{"compound": "Te (tellurium)", "space_group": "R-3", "method": "PBEsol", "remark": "doubtful: it relaxed to a cell whose proportions differ from the given one's by over 8%", "average volume per atom [Å3/atom]": 32.8, "measured": "Te (P3221): volume 33.77 Å³/atom (diffraction)"}
{"compound": "IrNi2InC", "space_group": "P4/mmm", "method": "r2SCAN", "average volume per atom [Å3/atom]": 12.4}
{"compound": "HgCd2MgTe4", "space_group": "I-42m", "method": "PET-OMAD-S (machine-learned potential)", "average volume per atom [Å3/atom]": 34.1}
{"compound": "GaNbF6", "space_group": "P312", "system": "+0.8% biaxial strain in the (0001) plane", "method": "SevenNet-0 (machine-learned potential)", "remark": "doubtful: it relaxed to a cell whose proportions differ from the given one's by over 8%", "average volume per atom [Å3/atom]": 19.2}
{"compound": "Lu2PdAg", "space_group": "P4/mmm", "method": "MACE-MPA-0 (machine-learned potential)", "average volume per atom [Å3/atom]": 21.6}
{"compound": "MgGeAs2 (magnesium germanium diarsenide)", "space_group": "I-42d", "system": "at 1.5 GPa", "method": "r2SCAN", "average volume per atom [Å3/atom]": 24.1}
{"compound": "delta′-NbN", "space_group": "P63/mmc", "method": "PET-OMAD-S (machine-learned potential)", "average volume per atom [Å3/atom]": 10.4, "measured": "volume 10.55 Å³/atom (diffraction)"}
{"compound": "Pt2ZrS5Se", "space_group": "P3m1", "method": "LDA", "average volume per atom [Å3/atom]": 18.8}
{"compound": "YAsTe", "space_group": "P4/nmm", "system": "at 1.5 GPa", "method": "PET-OMat-S (machine-learned potential)", "average volume per atom [Å3/atom]": 24.7}
{"compound": "Co2N (dicobalt nitride)", "space_group": "Pnnm", "system": "+2.4% biaxial strain in the (001) plane", "method": "rev-vdW-DF2", "average volume per atom [Å3/atom]": 9.2, "measured": "unstrained Co2N (Pnnm): volume 9.52 Å³/atom (diffraction)"}
{"compound": "InCrHf2", "space_group": "P4/mmm", "system": "+2.4% uniaxial strain along [100]", "method": "HSE03+SOC", "average volume per atom [Å3/atom]": 19.3}
{"compound": "RuYCsH6", "space_group": "F-43m", "method": "PBEsol", "average volume per atom [Å3/atom]": 12.4}
{"compound": "Ge2Si", "space_group": "I-4m2", "method": "PBEsol", "average volume per atom [Å3/atom]": 21.7}
{"compound": "CdHg3Se2Te2", "space_group": "Cmm2", "method": "PBEsol", "average volume per atom [Å3/atom]": 31.6}
{"compound": "Lu2AsBi", "space_group": "R-3m", "system": "-1.2% biaxial strain in the (0001) plane", "method": "PBEsol", "average volume per atom [Å3/atom]": 24.9}
{"compound": "Au3In", "space_group": "Pm-3m", "method": "PET-OMAD-S (machine-learned potential)", "average volume per atom [Å3/atom]": 17.9, "measured": "Au3In (Pmmn): volume 17.98 Å³/atom (diffraction)"}
{"compound": "BaInBi", "space_group": "P3m1", "method": "PBEsol", "average volume per atom [Å3/atom]": 36.3}
{"compound": "Sn8IrZn3", "space_group": "Pm-3m", "method": "r2SCAN", "average volume per atom [Å3/atom]": 23.9}
{"compound": "PdSe2Br2Cl4", "space_group": "P-1", "system": "at 2 GPa", "method": "HSE06+D3", "remark": "doubtful: it relaxed to a cell whose proportions differ from the given one's by over 8%", "average volume per atom [Å3/atom]": 26.0}
{"compound": "InAgTiMg", "space_group": "P4mm", "method": "PET-OMat-S (machine-learned potential)", "average volume per atom [Å3/atom]": 19.4}
{"compound": "SnMgPb2Se4", "space_group": "P2/m", "method": "HSE06", "average volume per atom [Å3/atom]": 26.6}
{"compound": "Li4SrP2", "space_group": "R-3m", "method": "PBEsol", "average volume per atom [Å3/atom]": 17.3}
{"compound": "YAg2Zn2", "space_group": "I4/mmm", "system": "+1.2% biaxial strain in the (110) plane", "method": "HSE06", "average volume per atom [Å3/atom]": 20.1}
{"compound": "AlIn2ScN4", "space_group": "Pmm2", "method": "HSE06", "average volume per atom [Å3/atom]": 11.2}